DFT results

C7H7N3OS (P-1)
functional: r2SCAN+rVV10
2p-projected electron count per C site in the occupied bands: 2.6
C 2p-band center vs. VBM (occupied states): -5.12 eV
1s-projected electron count per H site in the occupied bands: 0.6
H 1s-band center vs. VBM (occupied states): -5.04 eV
2p-projected electron count per O site in the occupied bands: 4.7
O 2p-band center vs. VBM (occupied states): -3.02 eV

MnCo2Sn3 (Cmmm)
functional: r²SCAN
DOS at E_F: 0.32 per eV per atom

Ni9Ge2Sb (P4/mmm)
functional: r²SCAN
interband contribution to ε_2 at 0.5 eV: 24
interband contribution to ε_2 at 0.75 eV: 30
interband contribution to ε_2 at 1 eV: 66
interband contribution to ε_2 at 1.25 eV: 68
interband contribution to ε_2 at 1.5 eV: 52
interband contribution to ε_2 at 2 eV: 24

Cs2RbIrO4 (I-4m2)
functional: r²SCAN
separation of the two highest valence bands in the VBM spin channel: 0.01 eV

Ni5InAs (P4/mmm)
functional: r²SCAN
average Bader volume of Ni: 12.1 Å³
average Bader volume of In: 14.4 Å³
average Bader volume of As: 14.7 Å³

Fe3Se4 (P-1)
functional: r²SCAN
calculated E_g: 0.00 eV
lab value: Fe3Se4 (C2/m): band gap = 0 eV (metallic, no gap)

Li2Y2USe6 (C2/m)
functional: r2SCAN+rVV10
average Bader volume of Li: 4.1 Å³
average Bader volume of Y: 15.0 Å³
average Bader volume of U: 20.5 Å³
average Bader volume of Se: 36.4 Å³

MgIrGa (P-6m2)
functional: r²SCAN
volume: 15.8 Å³/atom

Bi17W3O33 (P1)
functional: r2SCAN+U shifted to the HSE06 gap
index of refraction at 28° to the a-axis for a wavelength of 589 nm: 2.34
refractive index for 589 nm light polarised at an angle of 35° to the b-axis: 2.65
refractive index for 589 nm light polarised at an angle of 61° to the b-axis: 2.68

RbNiNp2S4 (Cmcm)
functional: r²SCAN
heat of formation: -1.72 eV atom⁻¹

LiPb2BiTe4 (P2/m)
functional: r2SCAN+rVV10
E_hull: 32 meV per atom
crystal binding energy relative to isolated atoms: 3.07 eV atom⁻¹
theoretical density: 7.47 g/cc
DFT+SOC formation energy: -0.453 eV atom⁻¹

FeRh2Se4 (Cm)
functional: HSE
calculated E_g (direct): 0.48 eV